Computed values

## ZnSnO2 (space group #99)
LDA results
electron effective mass m*: 0.47 m_0

## beta-Sn3N4 (space group P63/m)
PBE+D3(BJ) results
remark: doubtful: the gap is so narrow that the bands may be crossed or inverted
calculated band gap: 0.1 eV
experiment: Sn3N4 (γ, spinel, Fd-3m): band gap = 1.6 eV (direct, approximate)

## scandium aluminate (space group #140)
PBEsol results
unit-cell parameter a: 5.104 Å
lattice constant c: 7.165 Å
mass density: 4.267 g/cm^3
average nearest-neighbour interatomic distance: 1.909 Å
shortest bond length from Al to its first coordination sphere: 1.791 Å
maximum first-shell bond length around aluminum: 1.889 Å
experiment: ScAlO3 (perovskite, Pnma): density = 4.28 g/cm³

## Cu2InAlO4 (space group #187), -1% axial strain in the [0001] direction
PBEsol results
calculated band gap: 0.6 eV

## TaWO4 (space group #113), [100] axis strained by +3%, remaining dimensions unchanged
LAK results
electronic density of states near the Fermi level (within about 0.4 eV): 0.351 states/eV per atom

## Ir3Al (space group #221)
r2SCAN results
volume per atom: 14 A^3/atom

## ε-iron, under biaxial strain of +1% in the (0001) plane
optB88-vdW results
volume per atom: 10 A^3/atom
experiment: unstrained Fe (Im-3m): volume = 11.73 Å³/atom (diffraction)

## CdPb2CuO4 (space group Pmm2), at 6 GPa
r2SCAN+rVV10 results
magnetic moment per atom: 0.1 Bohr magnetons per atom

## vanadium(III) oxybromide, freestanding sheet, strained +1.5% along both in-plane axes
HSE06 results
magnetic moment per atom: 0.7 Bohr magnetons per atom

## MgCdS2 (space group #160), under biaxial strain of +1% in the (0001) plane
PBEsol results
harmonic average of the effective mass of holes over crystal directions: 0.454 m_0
E(ε) − E(0): 1.306 meV atom⁻¹
half-trace of the in-plane stress tensor (compression negative): 0.999 GPa

## TiNiSi4 (space group #166)
PBE results
remark: doubtful: it includes the strain energy of another functional's geometry
heat of formation: -0.3 eV per atom

## L10 IrMn (space group #123), under biaxial strain of -2.4% in the (110) plane
PBE results
electronic density of states near the Fermi level (within about 0.4 eV): 0.991 states/eV per atom
maximum site-projected spin moment: 2.229 Bohr magnetons
E(ε) − E(0): 22.86 meV atom⁻¹
half-trace of the in-plane stress tensor (compression negative): -12.17 GPa